First-principles data

PBE run on tetragonal ordered Nb0.5Ta0.5 (P4/mmm, tetragonal), in the unit cell of HfTa (remark: without LO-TO splitting) finished: ω_max(Γ) = 129 1/cm
PET-OMat-S (machine-learned potential) run on tetragonal Pt8PI (P-4, tetragonal) (remark: doubtful: it relaxed to a cell whose proportions differ from the given one's by over 8%; without LO-TO splitting) finished: ω_max(Γ) = 302 1/cm
SevenNet-0 (machine-learned potential) run on hexagonal ZrN (P63/mmc, hexagonal), uniaxial [0001] strain of +0.5% (remark: without LO-TO splitting) finished: ω_max(Γ) = 373 1/cm
LDA run on wurtzite GaN (P63mc, hexagonal), uniaxial [1-100] strain of +2% (remark: without LO-TO splitting) finished: ω_max(Γ) = 714 1/cm [expt.: unstrained GaN (P63mc): highest zone-centre phonon 692 cm⁻¹ (300 K, inelastic x-ray scattering)]